Calculated properties

Within HSEsol, strontium calcium scandium antimonide (Sr8Ca15ScSb16) [Cm, monoclinic] is found to have a volume of 35.1 Å³ per atom.
In the lab, Ba(BrO3)2 (C2/c) shows a volume of 17.99 Å³/atom (diffraction). barium bromate [Fdd2, orthorhombic] was studied in HSE06 hybrid DFT, where its volume equals 18.5 Å³ per atom.